DFT results

RPBE gives melilite-type Ca2O7Si2Zn a mean atomic volume of 13.7 Å³ per atom. When it is measured, the volume is 12.80 Å³/atom (diffraction). r²SCANh predicts that TeTl2 (C2/c) has a calculated smallest valence-to-conduction band separation at the same k-point of 1.24 eV. rVV10 predicts that ε-FeSi has a formation energy of -0.41 eV per atom. As measured, FeSi (P213) has a formation enthalpy of -19 kcal/mol (298 K). revPBE+D3 predicts that orthorhombic PdS2 (Pbca) has a calculated E_gap of 0.00 eV. In experiments on it, the band gap is 0.7 eV. LDA predicts that alpha-SnSe (Pnma) has a polycrystalline shear modulus G of 24.4 GPa, a polycrystalline Young's modulus E of 61.0 GPa, a polycrystalline Poisson's ratio ν of 0.253, a stiffness matrix element C11 of 81.4 GPa, a stiffness matrix element C12 of 17.7 GPa and a stiffness matrix element C13 of 21.9 GPa. In the lab, SnSe (Pnma) shows a shear modulus of 16 GPa (α), a Young's modulus of 39 GPa (α) and a Poisson's ratio of 0.22 (α). LDA predicts that α-W has a polycrystalline shear modulus G of 161 GPa, a polycrystalline Young's modulus E of 417 GPa, a polycrystalline Poisson's ratio ν of 0.295, a stiffness matrix element C11 of 574 GPa, a stiffness matrix element C12 of 221 GPa and a stiffness matrix element C13 of 221 GPa. When it is measured, the shear modulus is 150 GPa (soft), the Young's modulus is 406 GPa (bcc, 298 K), the Poisson's ratio is 0.28 (bulk), the C11 is 501 GPa (cubic, single crystal, 293 K) and the C12 is 199 GPa (single crystal, 298 K). PBE0 predicts that Ba2CuTeO6 (C2/m) has a calculated smallest valence-to-conduction band separation at the same k-point of 4.39 eV. HSE06 gives monoclinic GeP (C2/m) (r2SCAN+rVV10 optimized structure) a calculated E_gap of 1.13 eV. In the lab, GeP (C2/m) shows a band gap of 0.9 eV. optB88-vdW gives AlC3Nb4 (P63/mmc) a polycrystalline shear modulus G of 144 GPa, a polycrystalline Young's modulus E of 353 GPa, a polycrystalline Poisson's ratio ν of 0.227, a stiffness matrix element C11 of 419 GPa, a stiffness matrix element C12 of 124 GPa and a stiffness matrix element C13 of 131 GPa. In the lab, it shows a shear modulus of 127 GPa, a Young's modulus of 306 GPa and a Poisson's ratio of 0.2 (413 MAX phase). G0W0 from r²SCAN predicts that Mo4O15Y2 (P21/c) (r2SCAN-optimized structure) has a calculated smallest valence-to-conduction band separation at the same k-point of 5.78 eV. optB86b-vdW predicts that HT-CoLiO2 has a bulk elastic modulus of 155 GPa. Measurements on it find a bulk modulus of 149 GPa. r²SCAN+rVV10 gives Cu12S13Sb4 tetrahedrite a mean atomic volume of 18.6 Å³ per atom. Measurements on it find a volume of 19.00 Å³/atom (295 K, diffraction). vdW-DF3-opt2 predicts that Na2O (Fm-3m) has a mean atomic volume of 14.1 Å³ per atom. When Na2O (Fm-3m) is measured, the volume is 14.25 Å³/atom (diffraction). revPBE+D3 predicts that Heusler Ni2TiGa (Fm-3m) has an a of 5.786 angstrom. In the lab, it shows a = 5.88 Å (diffraction). HSE06 gives CoGa2O4 (Imma) an electronic contribution to the dielectric constant of 3.90. r²SCAN0 gives GeLi2O3 (Cmc21) (remark: of the electrons alone, at long wavelengths) a refractive index of 1.64 and a birefringence magnitude of 0.0277. As measured, it has a refractive index of 1.73 (orthorhombic, at 589 nm).